DFT results

formula & symmetry & case & method & remark & result & expt. \\
\hline
PtSn4 & Ccce & (110) surface, 5.6 Å film & DFT-PBEsol & - & WF 4.41 eV & PtSn4 (orthorhombic PtSn4, Ccce): work function = 4.7 eV (film, (010) face, photoemission secondary electron cut-off) \\
orthorhombic RbKHgO$_{2}$ & Cmcm & - & DFT-PBE & - & theoretical band-gap energy 2.22 eV & - \\
tetragonal ThSiO$_{4}$ & I4$_{1}$/amd & (110)-oriented surface, film thickness 5.0 Å & r²SCAN+SOC & doubtful: it includes the strain energy of another functional's geometry & surface formation energy 1.24 J m⁻² & - \\
LiF & Fm-3m & (110) surface, 9.9 Å film & DFT-PBE & - & ionization energy 7.14 eV & LiF (Fm-3m): ionisation energy = 12.3 eV (approximate; called work function, vacuum level to valence band top) \\
GeBiSbS4 & R3m & - & rev-vdW-DF2 & - & a 3.932 angstrom; lattice parameter c 37.19 angstrom; theoretical density 5.320 g/cm³; avg. NN distance r$_{NN}$ 2.713 angstrom; mean spacing of neighbouring layers 12.39 angstrom & - \\
In4AlPAs4 & Cm & neutral In vacancy (site 3 of 4), 30-atom cell, from the pure elements & WC & doubtful: it includes the strain energy of another functional's geometry & energy of formation 4.07 eV & - \\
rhombohedral GeSnSSe & R3m & - & DFT-PBEsol & - & a 3.981 angstrom; lattice parameter c 19.93 angstrom & - \\
Sc2Ge2Te5 & P-3m1 & - & rev-vdW-DF2 & - & a 4.169 angstrom; lattice parameter c 17.06 angstrom & - \\